{"formula": "CsCl-type MgPd", "sg": "Pm3̄m", "xc": "DFT (r2SCAN)", "density [g/cm³]": 6.91, "energy above competing phases [meV/atom]": -78, "cohesive energy [eV/atom]": 3.62, "states at Fermi level [per eV per atom]": 0.40}
{"formula": "AgCuSe₂", "sg": "P4₂/ncm", "xc": "DFT (r2SCAN)", "density [g/cm³]": 5.26, "energy above competing phases [meV/atom]": 118, "cohesive energy [eV/atom]": 3.00}
{"formula": "MnGaAl₂", "sg": "I4/mmm", "xc": "DFT (r2SCAN)", "volume [Å³/atom]": 15}
{"formula": "Ba₇PbAl₁₆O₃₂", "sg": "P3", "xc": "r²SCAN0", "volume [Å³/atom]": 15}
{"formula": "TbTaO₄", "sg": "P2/c", "xc": "DFT (r2SCAN)", "formation energy [eV/atom]": -3.6}
{"formula": "MgAlBO₄", "sg": "Pnma", "xc": "DFT (r2SCAN)", "net magnetic moment [μB/atom]": 0.0}
{"formula": "BiInSe₃", "sg": "Ama2", "xc": "G0W0 with spin-orbit coupling", "computed band gap [eV]": 1.6, "experimental value": "BiInSe3 (alloy, R-3m): band gap = 0.85 eV (film, optical)"}
{"formula": "I-Cu₂MoS₄", "sg": "I4̄2m", "xc": "r²SCAN+rVV10", "shear modulus [GPa]": 22, "Young's modulus [GPa]": 54}
{"formula": "ScSe3", "sg": "Cmcm", "xc": "r²SCAN+D4", "exfoliation energy [meV/Å²]": 21.1, "exfoliation energy without the dispersion term [meV/Å²]": 5.85}
{"formula": "PdPtBi₂(112̄0) slab", "sg": "P3̄m1", "xc": "DFT (r2SCAN)", "adsorption energy of whole H2S in r2SCAN [eV]": -0.33}
{"formula": "InBF₄", "sg": "Pnma", "xc": "a fit to the RPA's screening (on r²SCAN's bands)", "inverse range of the screening [Å⁻¹]": 1.28}
{"formula": "K₂TiTeS₂", "sg": "Cmcm", "xc": "r²SCAN+rVV10", "computed least direct gap [eV]": 0.88}
{"formula": "DyRhBi", "sg": "P6̄2m", "xc": "r²SCAN+rVV10", "shear modulus [GPa]": 47, "Young's modulus [GPa]": 124}
{"formula": "CuGa₅Se₈", "sg": "P4̄2m", "xc": "an optimally tuned hybrid (PBE-based, with a spin-orbit correction)", "computed excess of the least direct gap over the band gap, by the optimally tuned hybrid [eV]": 0.04}
{"formula": "quadruple perovskite CeCu₃Mn₄O₁₂", "xc": "DFT (r2SCAN)", "density [g/cm³]": 6.37, "energy above competing phases [meV/atom]": -3, "cohesive energy [eV/atom]": 5.07, "states at Fermi level [per eV per atom]": 0.45}
{"formula": "BiInS₃", "sg": "Cmc2₁", "xc": "r²SCAN+rVV10", "volume [Å³/atom]": 25}